Simulation summary

crystal  space group  case  functional  remark  result
MnPt6Cu  No. 225  -  DFT (r2SCAN)  -  magnetic moment per atom 0.0 μ_B/atom
Tl2TeSe4  No. 31  -  r2SCAN+rVV10  -  volume per atom 30 Å³/atom
hexagonal zirconium monoxide  -  -  DFT (r2SCAN)  -  elastic shear modulus 127 GPa; elastic modulus (E) 317 GPa
NbVW2  No. 71  -  DFT (r2SCAN)  -  volume per atom 16 Å³/atom
La2ZnO2Cl4  No. 115  -  r2SCAN+rVV10  -  ΔHf -2.8 eV per atom
EuAl2H8  No. 87  -  DFT (r2SCAN)  -  magnetic moment per atom 0.6 μ_B/atom
YOs2Si2  No. 139  -  r2SCAN+rVV10  -  ΔHf -0.8 eV per atom
Cs2CuBeF6  P21/m  -  DFT (r2SCAN)  the magnetic order is undecided  maximum local moment m_max 0.73 μ_B; μ_0M_s 0.06 T; min(E_non-FM) − EFM 0.0 meV per magnetic atom
Li3Sc3Pt2Sn3  Imm2  -  DFT (r2SCAN)  -  density ρ 7.54 g/cc; cohesive energy 4.24 eV per atom; DOS(EF) 0.202 per eV per atom
Y6OsInSn (100) surface  No. 71  -  RPBE  -  RPBE ΔE_ads(*H) -0.93 eV
CaLa4Sb4Te  I4/mmm  -  mBJ  -  calculated difference between the lowest direct gap and the fundamental band gap in mBJ 0.02 eV
Ca5Ag3  No. 140  -  DFT (r2SCAN)  -  ΔHf -0.3 eV per atom
NbMo2CoB3  No. 63  -  DFT (r2SCAN)  -  volume per atom 10 Å³/atom
YCoAl4  No. 51  pH: 7  a Pourbaix diagram (r2SCAN, with tabulated energies of ions and oxides)  -  ΔG_pbx (pH 7, 1.23 V) 7.10 eV per atom; atomic fraction lost to dissolution or gas evolution at pH 7 and 1.23 V (excluding O and H) 17 %; PBR based on oxygen-containing solid products (pH 7, 1.23 V) 2.2
NaCuTiSe3  No. 63  -  hybrid DFT (HSE06)  -  volume per atom 21 Å³/atom
ScCrIrO6  No. 163  -  DFT (r2SCAN)  -  volume per atom 11 Å³/atom
ZrFe4As2  No. 136  -  DFT (r2SCAN)  -  volume per atom 14 Å³/atom
BeTi(PO4)2  No. 5  -  DFT (r2SCAN)  -  volume per atom 14 Å³/atom
KSrCrF6  P63  -  r2SCAN+U  the magnetic order is undecided  maximum local moment m_max 2.38 μ_B; μ_0M_s 0.29 T; min(E_non-FM) − EFM 0.0 meV per magnetic atom
NaFe5O8  Pmna  -  r2SCAN+U  -  magnetic moment per atom 0.4 μ_B/atom
K2CeAg2S4  No. 12  -  r2SCAN+rVV10  -  volume per atom 24 Å³/atom
cubic rubidium hexafluorotitanate  -  -  r2SCAN+U  -  magnetic moment per atom 0.0 μ_B/atom
Gd3CHSe2  No. 194  -  DFT (PBE)  -  calculated band-gap energy 0.3 eV
KAg3Cd(CN)6  No. 5  -  DFT (r2SCAN)  -  calculated band-gap energy 3.0 eV
tetragonal Mn2PtSn  I-4m2  -  r2SCAN+rVV10  -  volume per atom 16 Å³/atom
CoAuO2  No. 166  no spin  r2SCAN+U  -  calculated band-gap energy 0.7 eV
LiAlSi3O8  No. 1  -  DFT (r2SCAN)  -  magnetic moment per atom 0.0 μ_B/atom
ZnAc2O2Br4  No. 115  -  DFT (r2SCAN)  -  ΔHf -2.5 eV per atom
Sr4Hg5O8I2  No. 12  -  DFT (r2SCAN)  -  ΔHf -1.6 eV per atom
LaNiGeN  No. 129  -  DFT (r2SCAN)  -  ΔHf -1.0 eV per atom
KLaNbMoO6  No. 194  -  DFT (r2SCAN)  -  magnetic moment per atom 0.0 μ_B/atom
Nd2Cu2O5  No. 55  -  DFT (r2SCAN)  -  volume per atom 12 Å³/atom